tetragonal SbFeO3 (#99) by DFT-r2SCAN → largest spin moment on one atom 3.942 μB
cubic CoFe2O4 (#227) by LAK (remark: doubtful: the cell isn't fully relaxed) → density of states within about 0.4 eV of the Fermi level 0.785 states/eV per atom, spin polarisation near the Fermi level -99.95 %, largest spin moment on one atom 4.104 μB
rock-salt SnTe, +1% biaxial strain in the (110) plane by DFT-PBEsol → energy relative to the unstrained cell 1.562 meV/atom, mean in-plane stress, positive in tension 0.905 GPa
trigonal WMo2S6 (#156) by PBE0@PBE → calculated band gap 2.10 eV
cubic Ba2ZrSnO6 (#225) by DFT-PBE → calculated smallest direct gap 4.259 eV [measured: BaZr0.5Sn0.5O3 (alloy, Pm-3m): band gap = 4.2 eV (UV-vis diffuse reflectance at room temperature)]
trigonal InGaP2 (#156), -0.8% biaxial strain in the (0001) plane by PET-OMat-S (machine-learned potential) → energy relative to the unstrained cell 1.429 meV/atom, mean in-plane stress, positive in tension -1.215 GPa
tetragonal TaRu (#123) by revTPSS → calculated band gap 0.00 eV
rutile MgF2 (P42/mnm), -0.8% biaxial strain in the (001) plane by DFT-PBE → strain normal to the (001) plane 0.501 %
tetragonal RbMg2AsSe (#119), -1.5% biaxial strain in the (001) plane, other dimensions held by DFT-PBEsol → calculated band gap 0.64 eV
tetragonal Ba2HfPbO6 (#123), +2.4% uniaxial strain along [001] by DFT-r2SCAN → lattice constant a 4.211 Å, lattice constant c 8.647 Å, density 8.191 g/cm³, mean distance to the nearest neighbour 2.277 Å, shortest distance from O to its first shell of neighbours 2.096 Å, longest distance from O to its first shell of neighbours 2.228 Å
MgGaAlSe4 (I-4), at 1 GPa by DFT-r2SCAN → static permittivity 8.0
WMoS2Se2 (Cm), +1.2% shear strain between [010] and [001] by GFN1-xTB (tight binding) (remark: doubtful: it relaxed to a cell whose proportions differ from the given one's by over 8%) → energy relative to the unstrained cell 0.562 meV/atom, shear stress 0.839 GPa
cubic LiCdAuSn (#216) by DFT-PBEsol → lowest optical phonon at the zone centre (negative if imaginary) 88.59 cm⁻¹
triclinic MoTe4Br (#2) by r²SCAN+D3(BJ) → calculated smallest direct gap 1.019 eV
cubic WCo2Al (#225), spins alternating (001) planes by DFT-PBEsol → volume 12.3 Å³ per atom
CsAgO (I4/mmm), at 4 GPa by HSE06@PBE → calculated band gap 2.70 eV
rutile-type SiO2, +2.4% shear strain between [001] and [100] by DFT-PBE → lowest optical phonon at the zone centre (negative if imaginary) 222.7 cm⁻¹, mean electronic relative permittivity 3.470 [measured: unstrained SiO2 (amorphous): electronic permittivity = 2.13 (293 K, square of refractive index)]
cubic AlSb (#205) by DFT-PBEsol → energy of formation -0.03 eV per atom [measured: AlSb (F-43m): formation enthalpy = -50.4 kJ/mol (298 K, tabulated standard enthalpy)]
CrCl3, sheet by DFT-HSE06 → net moment 0.75 μB per atom
Sr2HfSnO6 (Fm-3m) by DFT-r2SCAN → mean electron mass 0.36 electron masses
orthorhombic Zr2VRu3Si3 (#38) by PET-OMat-S (machine-learned potential) → shear modulus (Hill average) 94.47 GPa, Young's modulus (Hill average) 242.6 GPa
monoclinic Al4TeSe2S (#8) by PET-OMat-S (machine-learned potential) (remark: without LO-TO splitting) → top optical phonon 433 cm⁻¹
orthorhombic GaB5As6 (#25) by rSCAN → hole mass (harmonic mean over directions) 0.273 m_e
zinc-blende SnGe by DFT (LDA) → volume 27.7 Å³ per atom